Computed values

According to r2SCAN+SOC, the In-Au-Al compound InAu2Al [P4/mmm, #123] has a ΔE_f of -0.2 eV per atom.
According to PBEsol, magnesium zinc telluride (MgZn3Te4) [P-43m, #215] ((110) in-plane biaxial strain of +3%, no out-of-plane cell relaxation) (remark: doubtful) has a total (electronic + ionic) dielectric constant of 12.
At the HISS level, MnP-type PtSi (+3% biaxial strain parallel to (100)) (remark: without LO-TO splitting) shows a highest optical phonon frequency at Γ of 406 1/cm.
At the GW (G₀W₀@HSE06) level, Ga2In4P3As3 [P3m1, #156] (at a pressure of 3 GPa) shows a theoretical band-gap energy of 1.2 eV.
According to HSE06, Zn4S2SeTe [I-42m] has a theoretical min. direct gap of 2.357 eV.
At the r2SCAN level, cadmium mercury sulfide (CdHg2S3) [Cc, #9] shows a ΔE_f of -0.4 eV per atom.
At the PBEsol level, the Hf-Hg compound Hf5Hg [P4/mmm, #123] shows a B_0 of 111 GPa.
As measured, Li (Im-3m) has a plasma energy of 6.4 eV (by fitting optical data). At the r2SCAN level, body-centered cubic Li shows an electronic density of states near the Fermi level (within about 0.2 eV) of 0.438 states/eV per atom, a mean Fermi velocity ⟨v_F⟩ of 9.313 10⁵ m/s, a polarization-averaged intraband plasma energy of 6.968 eV and an orientation-averaged ρλ product of 9.651 10⁻¹⁶ Ω m².